Computed values

At the DFT-r2SCAN level, Ca2Mg3Ag [#194] shows a magnetization M of 0.00 μ_B/atom.
According to r²SCAN+rVV10, Cs2CeCl6 [#164] has a magnetization M of 0.00 μ_B/atom.
According to an independent-particle absorption spectrum (r²SCAN, shifted to HSE06's gap), Nb2O5 [#10] has a birefringence Δn at 589 nm of 0.410, a refractive index at a wavelength of 589 nm of 2.46 and a calculated energy of the absorption threshold above the fundamental gap of 0.98 eV. As measured, Nb2O5 (B, C2/c) has a refractive index of 2.64 (at 632.8 nm).
At the DFT-HSE06 level, Ti2O3(OH)2·2H2O [#12] shows a calculated VBM–CBM gap of 4.40 eV.
At the DFT-PBEsol level, Zr3CTe [#63] (wavelength: 633, thickness: 10) shows a C* (CIE L*C*h) of 8, a solar absorptivity of a planar surface of 45 %, a T_vis (daylight, 10 nm thick film) of 30 %, a width of the spectral range with hyperbolic behavior of 0.00 eV and a polarization contrast in reflectance at 633 nm of 5 points.
At the DFT-r2SCAN level, La3Tl [Pm-3m] shows a density ρ of 7.88 g/cc, an energy relative to competing phases of 3 meV atom⁻¹, a cohesive energy Ec of 3.79 eV atom⁻¹ and a density of states at the Fermi level of 1.13 per eV per atom.
According to DFT-PBEsol, BaCu2GeAs [#107] has an electrical resistivity at 300 K of 33.8 uOhm cm.
At the r²SCAN+D4 level, LaAsS [P21/m] shows a formation energy of -1.93 eV atom⁻¹.
At the DFT-r2SCAN level, half-Heusler ScNiSb shows a static relative permittivity of 20.7.
At the DFT-PBEsol level, Li3IrPd2 [#187] shows an electrical resistivity at 300 K of 5.3 uOhm cm.
At the r²SCAN+rVV10, from the optical spectrum level, Sr2HgN [#164] shows a plasma frequency of the Drude term of 3.82 eV.
According to r²SCAN+rVV10, LiBr3·H2O [#8] (remark: without LO-TO splitting) has a highest phonon wavenumber at q = 0 (without LO–TO splitting) of 3728 cm⁻¹.
At the DFT-r2SCAN level, Hg2Sn3F14 [I4/m] shows a formation energy of -2.36 eV atom⁻¹.
According to r²SCAN+rVV10, TlCrSn2Se6 [C2/m] has a density ρ of 5.58 g/cc, an energy relative to competing phases of -2 meV atom⁻¹ and a cohesive energy Ec of 3.49 eV atom⁻¹.
According to DFT-r2SCAN, InGaO3 [#160] (temperature: 300, carriers: electrons, doping: 19) has a high-frequency dielectric constant ε∞ used in the AMSET calculation of 4.1, a zero-frequency dielectric constant ε(0) given to AMSET of 11.5, a ħω_po of 70 meV and a longitudinal modulus CL as entered in AMSET of 304 GPa.
At the DFT-r2SCAN level, MoIrGe [#62] shows a density ρ of 13.26 g/cc, a cohesive energy Ec of 5.72 eV atom⁻¹ and a density of states at the Fermi level of 0.156 per eV per atom.
At the r²SCAN+rVV10 level, K2PdC2 [#164] shows a formation energy of -0.03 eV atom⁻¹.
At the G0W0@r²SCAN (with r²SCAN's spin-orbit coupling added) level, BaAgTeF [P4/nmm] shows a smallest direct bandgap in single-shot GW (G₀W₀) with spin–orbit effects of 2.60 eV and a calculated ΔEg (direct minus fundamental, SOC-corrected G0W0) of 0.00 eV.
According to r²SCAN+D4, LaHI2 [#194] has a magnetization M of 0.00 μ_B/atom.
According to r²SCAN+rVV10, cubic TlI has a magnetization M of 0.00 μ_B/atom.
According to DFT-r2SCAN, LuThP2 [#123] has a formation energy of -1.72 eV atom⁻¹.
At the r²SCAN+rVV10 level, hexagonal delafossite CuScO2 shows a cell volume per atom of 12.6 Å³/atom. When CuScO2 (P63/mmc) is measured, the volume is 12.78 Å³/atom (11 K, diffraction).
According to DFT-r2SCAN, SrRhSi3 [#107] has a cell volume per atom of 18.1 Å³/atom.
At the DFT-PBEsol level, Ir2ZnGa [#225] shows a 300 K nanowire resistivity for a square cross section 8 nm on a side of 15.0 uOhm cm.